Simulation summary

Compound, Symmetry, System, expt., Functional, Remark, Cell volume per atom [Å^3/atom]
VW2Si6, Immm, at 4 GPa, -, PET-OMAD-S (machine-learned potential), -, 12.9
MgAu2SiSe4, I-42m, -, -, r²SCAN, -, 24.7
Ti2Sn, P63/mmc, -, volume 17.81 Å³/atom (diffraction), MACE-MPA-0 (machine-learned potential), -, 18.2
LaTlSeTe, R3m, -, -, TPSS, -, 35.3
WPd4Ag, Pmmm, -, -, EAM (force field), -, 15.8
YFeGa, P4/nmm, -, -, GGA-PBEsol, -, 18.3
SnWSSe3, Pm, -, -, rVV10, -, 24.8
ZnAl4As4S, R3m, -, -, HSE, -, 22.4
CrMn2Co, Fm-3m, -, -, MS-PBEl, doubtful, 12.3
fcc Rn, -, started as fcc, -, LDA, -, 54.8
Co7Al, Fm-3m, +0.75% biaxial strain in the (001) plane, -, GGA-PBEsol, -, 10.7
ordered Ga0.5Al0.5As, P3m1, -, -, r2SCAN+D3(BJ)-ATM, -, 22.6
NaCaIrH6, P4/nmm, -, -, GGA-PBEsol, -, 10.4
W3MoCu2Al10, P4/mmm, -1% biaxial strain in the (001) plane, -, GGA-PBEsol, -, 14.2
C14H12Cl6Si2, P-1, at 1.5 GPa, "C14H12Cl6Si2 (P-1) at ambient pressure: volume 13.78 Å³/atom (293 K, diffraction)", r2SCAN+D3(BJ), -, 11.9
Ti3TaNb2GeSi2, Ima2, -, -, r²SCAN, -, 16.0